DFT results

GGA-PBEsol predicts that YScAlN3 (C2/c) has a formation energy per atom of -1.58 eV/atom.
revPBE+D3(BJ) predicts that the (100) surface of Hg2MgS2Se (I-4m2) (8.4 Å film) (remark: doubtful: it includes the strain energy of another functional's geometry) has a surface energy γ of 0.53 J/m^2.
r2SCAN+rVV10 predicts that an antifluorite Rb2Se(111) slab (Fm-3m) (film 13.8 angstroms in thickness) has a valence band maximum below the vacuum level of 3.20 eV.
Experimentally, ZrO2 (tetragonal, P42/nmc) has a mean surface energy of 0.9 J/m² (nanostructure, surface enthalpy, nanocrystalline samples, area from XRD crystallite size, oxide melt solution calorimetry). r²SCAN predicts that a t-ZrO2(100) slab (film 10.8 angstroms in thickness) (remark: doubtful: the cells may differ in a second way, such as a distortion that only some of them made, so their differences needn't come from the stated change) has a surface energy γ of 1.26 J/m^2.
DFT-LDA gives an atomically thin sheet of AlBCO (P3m1) (3L) (remark: doubtful) an electron affinity of 3.39 eV.
GGA-PBEsol gives an atomically thin sheet of SbNbS4 an electron work function of 5.70 eV.
DFT-LDA gives Y4CaCdSe8 (F-43m) (remark: doubtful: it includes the strain energy of another functional's geometry) a mixing energy relative to Y2CaSe4 and Y2CdSe4 in the Fd-3m structure of 2.914 meV atom⁻¹.
GGA-PBEsol predicts that Cs2TiF6 (P-3m1) has a formation energy per atom of -3.31 eV/atom.
When PbS (Fm-3m) is measured, the ionisation energy is 5 eV (photoemission threshold). GGA-PBEsol predicts that the (110) surface of galena (PbS) (Fm-3m) (8.3 Å film) has a valence band maximum below the vacuum level of 4.63 eV.
GGA-PBEsol gives SnPb2GeSe4 (P4/mmm) a cell volume per atom of 26.4 Å3/atom.
GGA-PBE predicts that a tetragonal HfO2(100) slab (film 5.3 angstroms in thickness) (remark: doubtful: it includes the strain energy of another functional's geometry) has a surface energy γ of 1.62 J/m^2.
r²SCAN gives a LaB12(001) slab (Fm-3m) (film 3.8 angstroms in thickness) an electron work function of 4.95 eV.
revPBE gives the (100) surface of PdAg3 (I4/mmm) (10.3 Å film) (remark: doubtful: it includes the strain energy of another functional's geometry) a surface energy γ of 0.82 J/m^2.
rev-vdW-DF2 gives a neutral Ge vacancy (site 2 of 4) in SnSiGe2 (P3m1) (32-atom cell) an electronic DOS in a window of about ±0.4 eV centered on the Fermi energy of 0.213 states/eV per atom.
PBEsol+D3(BJ) predicts that a neutral Mg vacancy in MgSiO3 (R3c) (40-atom cell, from the pure elements) (remark: doubtful: it includes the strain energy of another functional's geometry) has a defect formation enthalpy ΔHf of 8.90 eV.
GGA-PBE predicts that Na4RuIrO6 (C2) has a cell volume per atom of 11.6 Å3/atom.
DFT-LDA predicts that a SnP(110) slab (I4mm) (film 10.8 angstroms in thickness) has an electron work function of 4.48 eV.
GGA-PBEsol predicts that zinc-blende SiGe (F-43m) has a computed smallest valence-to-conduction band gap at the same k-point of 1.641 eV.
PBEsol+D3 gives a neutral magnesium vacancy (VMg) (site 2 of 2) in Mg3H4O5 (P-3m1) (48-atom simulation cell, with respect to the elemental phases) (remark: doubtful: it includes the strain energy of another functional's geometry) a defect formation enthalpy ΔHf of 10.01 eV.
GGA-PBEsol gives C49 TiSi2 an electronic DOS in a window of about ±0.2 eV centered on the Fermi energy of 0.263 states/eV per atom.
GGA-PBE predicts that Zr substituting for Ti in TiCrCo4 (F-43m) (1 in 4) has a lattice parameter a of 6.674 Å, a doped-site bond distance d_avg, averaged over the 16 nearest neighbours of 2.834 Å and a relative change in volume per atom of 2.638 %.
GGA-PBEsol predicts that a neutral scandium vacancy (VSc) (site 1 of 2) in YSc2In3N6 (P3m1) (supercell size: 36 atoms) (remark: doubtful: the moment doesn't fit the electron count, so bands are partly filled on this k-mesh) has a net spin magnetic moment per cell of 1.39 μB and a maximum local spin moment of 0.163 μB.
Experimentally, PdTe2 (P-3m1) has a band gap of 0 eV (a metal, no gap). RPBE predicts that CdI2-type PdTe2 has a computed band gap of 0.00 eV.
GGA-PBEsol gives a neutral tellurium vacancy (VTe) (6-fold site) in SnGe2SeTe2 (P3m1) (24-atom simulation cell, with respect to the elemental phases) a defect formation enthalpy ΔHf of 1.85 eV.